Pd8Ta3Si (#187) | SevenNet-0 (machine-learned potential) | elastic stiffness c11: 101.5 GPa | elastic stiffness c12: 339.7 GPa | elastic stiffness c13: 140.1 GPa | elastic stiffness c33: 272.4 GPa | elastic stiffness c44: -1.60 GPa
NaNi2AgF7 (#15) | DFT-r2SCAN | net magnetization: 0.1 μ_B/atom
cuprite cuprous oxide, under biaxial strain of +1% in the (111) plane | PBE0 (remark: doubtful: it includes the strain energy of another functional's geometry) | strain energy Es: 0.721 meV atom⁻¹
Ba2HgMgO4 (P4/mmm) | PET-OMat-S (machine-learned potential) | V/N: 19 A^3/atom
ZrTiPd2Sn2 (P-4m2) | DFT-PBEsol | lowest zone-center optical phonon frequency (negative if imaginary): 100.9 cm⁻¹
fct iron platinum | rSCAN | V/N: 14 A^3/atom; vs experimental value: volume = 13.80 Å³/atom (diffraction)
β-yttrium disilicate (#12), under biaxial strain of +3% in the (001) plane | DFT (LDA) | directional harmonic mean hole mass ⟨1/mh*⟩⁻¹: 1.918 m_0
hexagonal tungsten carbide (#187) | DFT-PBEsol | V/N: 10 A^3/atom; vs experimental value: volume = 10.38 Å³/atom (diffraction)
InSbSe2Te (#160) | PET-OMAD-S+D3(BJ) (machine-learned potential) | incompressibility: 51 GPa
NbV2ReS8 (P3m1) | DFT (LDA) (remark: doubtful) | net magnetization: 0.0 μ_B/atom
ScGa2In3N6 (C2/m), +1% uniaxial strain along [001] | DFT-PBEsol | directional harmonic mean hole mass ⟨1/mh*⟩⁻¹: 0.603 m_0 | strain energy Es: 0.987 meV atom⁻¹ | axial stress under uniaxial loading (tensile positive): 2.908 GPa
Al4Sb3P (#38), Imm2 ordering | DFT-PBE (remark: doubtful: it includes the strain energy of another functional's geometry) | energy relative to the P-43m ordering: 9.067 meV atom⁻¹